How well do first-principles methods describe TlIO3 (R3m)?

Density
- calculated, r2SCANh: 6.79 g/cm³
- calculated, r2SCAN+rVV10: 7.08 g/cm³
- calculated, DFT (PBE): 6.27 g/cm³
- calculated, hybrid DFT (HSE06): 6.474 g/cm³
- calculated, DFT (r2SCAN): 6.79 g/cm³
- measured: 6.8 g/cm³ (trigonal)

Lattice constant a
- calculated, DFT (r2SCAN): 6.31 Å
- calculated, hybrid DFT (HSE06): 6.365 Å
- measured: 6.344 Å (298 K, X-ray powder diffraction)

Lattice constant c
- calculated, hybrid DFT (HSE06): 8.19 Å
- calculated, DFT (r2SCAN): 8.067 Å
- measured: 7.925 Å (298 K, X-ray powder diffraction)
- measured: 7.923 Å (trigonal)

Formation energy
- calculated, DFT (r2SCAN): -0.559 eV/atom
- calculated, r2SCAN+rVV10: -0.604 eV/atom
- calculated, r2SCANh: -0.521 eV/atom
- calculated, DFT (PBE): -0.518 eV/atom
- calculated, hybrid DFT (HSE06): -0.425 eV/atom
- measured: -267.4 kJ/mol, or -0.5542 eV/atom (formation enthalpy, 298.15 K, evaluated thermochemical data)